Crystal; Symmetry; System; Theory; Remark; Result; measured
ordered AlAs0.25Sb0.75; I-42m; +2.4% biaxial strain in the (001) plane, other dimensions held; DFT (PBEsol); doubtful; "mean electronic dielectric constant ε_∞ 12.13; n_avg (long-wavelength limit, mean over directions) 3.483"; -
zincblende ZnS; -; -1.6% uniaxial strain along [110]; RPBE; -; "mean electronic dielectric constant ε_∞ 5.764; n_avg (long-wavelength limit, mean over directions) 2.401"; unstrained ZnS (zincblende, F-43m): electronic permittivity = 5.07, refractive index = 2.36 (single crystal, n0)
SnS2; Fd-3m; +0.5% biaxial strain in the (001) plane; DFT (PBE); doubtful; mean electronic dielectric constant ε_∞ 6.996; unstrained SnS2 (P-3m1): electronic permittivity = 5.7 (along c)
K2NaCl3; P-3m1; +2.4% biaxial strain in the (0001) plane, other dimensions held; DFT (PBEsol); -; "mean electronic dielectric constant ε_∞ 2.355; n_avg (long-wavelength limit, mean over directions) 1.534; birefringence Δn (n_e − n_o) 0.003"; -
Na3PS4; I-43m; +4.5% uniaxial strain along [111]; DFT (PBE); -; "mean electronic dielectric constant ε_∞ 4.274; n_avg (long-wavelength limit, mean over directions) 2.067; birefringence Δn (n_e − n_o) -0.017"; -
MgSiN2; P3m1; +1.5% biaxial strain in the (0001) plane; RPBE; doubtful; "mean electronic dielectric constant ε_∞ 4.891; n_avg (long-wavelength limit, mean over directions) 2.212"; -
ordered In0.25Sc0.25Al0.5N; P3m1; at 3 GPa; DFT-LDA; -; mean electronic dielectric constant ε_∞ 5.854; -
ZnSiN2; R3m; -; DFT (PBE); doubtful; mean electronic dielectric constant ε_∞ 6.302; -
rock-salt CsF; Fm-3m; -; DFT-LDA; -; "mean electronic dielectric constant ε_∞ 2.538; n_avg (long-wavelength limit, mean over directions) 1.593; birefringence Δn (n_e − n_o) 0.000"; electronic permittivity = 2.16, refractive index = 1.48 (at 390 nm)
LiH; Fm-3m; -; DFT (PBE); -; "mean electronic dielectric constant ε_∞ 4.404; n_avg (long-wavelength limit, mean over directions) 2.099; birefringence Δn (n_e − n_o) 0.000"; electronic permittivity = 3.6 (low temperature), refractive index = 1.9847 (at 589.2 nm, 298 K, prism refraction)
InTeCl; P63mc; -; PBE+D3(BJ); doubtful; "mean electronic dielectric constant ε_∞ 7.897; n_avg (long-wavelength limit, mean over directions) 2.810"; -
α-quartz GeO2; P3221; -; DFT-LDA; -; mean electronic dielectric constant ε_∞ 3.204; GeO2 (P42/mnm): electronic permittivity = 4.4 (along c)
Ca2AsCl; P3m1; -1.5% biaxial strain in the (0001) plane; DFT-LDA; -; mean electronic dielectric constant ε_∞ 5.336; -
Ba2ScTaO6; Pmm2; -; DFT (PBEsol); doubtful; "mean electronic dielectric constant ε_∞ 5.141; n_avg (long-wavelength limit, mean over directions) 2.267"; -
Ca3ZnO4; Pm-3m; -; DFT (PBE); doubtful; "mean electronic dielectric constant ε_∞ 5.003; n_avg (long-wavelength limit, mean over directions) 2.237"; -
NaCl-type MgTe; -; -; DFT (PBE); -; mean electronic dielectric constant ε_∞ 8.877; -
rocksalt NaCl; Fm-3m; -; DFT-LDA; -; "mean electronic dielectric constant ε_∞ 2.674; n_avg (long-wavelength limit, mean over directions) 1.635; birefringence Δn (n_e − n_o) 0.000"; electronic permittivity = 2.25 (cubic), refractive index = 1.54 (approximate)
wurtzite InP; P63mc; +1% uniaxial strain along [0001]; PBE+D3(BJ); doubtful; mean electronic dielectric constant ε_∞ 11.74; unstrained InP (F-43m): electronic permittivity = 9.61
zincblende GaN; -; at 4.5 GPa; DFT (PBE); -; mean electronic dielectric constant ε_∞ 5.929; GaN (zincblende, F-43m) at ambient pressure: electronic permittivity = 5.3 (300 K)
GaAl2As3; P3m1; -; DFT (PBEsol); doubtful; "mean electronic dielectric constant ε_∞ 10.98; n_avg (long-wavelength limit, mean over directions) 3.313"; -
vacancy-ordered double perovskite Rb2PdCl6; Fm-3m; -; DFT-LDA; doubtful; "mean electronic dielectric constant ε_∞ 3.503; n_avg (long-wavelength limit, mean over directions) 1.872"; -
CsGeCl3; R3m; -; DFT (PBEsol); doubtful; "mean electronic dielectric constant ε_∞ 5.578; n_avg (long-wavelength limit, mean over directions) 2.362"; -
ordered SnS1.5Se0.5; P3m1; at 4 GPa; PBE+D3(BJ); doubtful; mean electronic dielectric constant ε_∞ 11.13; -
RbCdBr3; Pm-3m; -; DFT (PBEsol); doubtful; "mean electronic dielectric constant ε_∞ 4.391; n_avg (long-wavelength limit, mean over directions) 2.095"; -